DFT results

LDA gives Mg3As2 [Pn-3m] (+2.4% biaxial strain in the (001) plane) a lowest optical phonon at the zone centre (negative if imaginary) of -56.76 cm⁻¹.

Experimentally, unstrained WN (P-6m2) has a volume of 10.23 Å³/atom (diffraction). PBE gives WN [P63/mmc] (+3% biaxial strain in the (0001) plane) a volume of 11 Å³/atom.

PBE predicts that orthorhombic ScFeAl [Amm2, #38] has a volume of 16 Å³/atom.

rev-vdW-DF2 predicts that SbB2N3 [C2/m] has a hole mass (harmonic mean over directions) of 1.727 m_e.

RPBE predicts that otavite (CdCO3) [R-3c] (+3% biaxial strain in the (0001) plane) has a mean electron effective mass of 0.54 m_e.

PBE+D3(BJ) predicts that GaVS2Se2 [Pm] (+2.4% shear strain between [001] and [010]) (remark: doubtful) has a largest spin moment on one atom of 0.335 μB.

PBE0@PBE gives orthorhombic CaPbZr$_{2}$O$_{6}$ [Pmm2, #25] a theoretical band gap of 5.4 eV.

RPBE gives orthorhombic FePtNi$_{2}$ [Cmmm, #65] a theoretical band gap of 0.0 eV.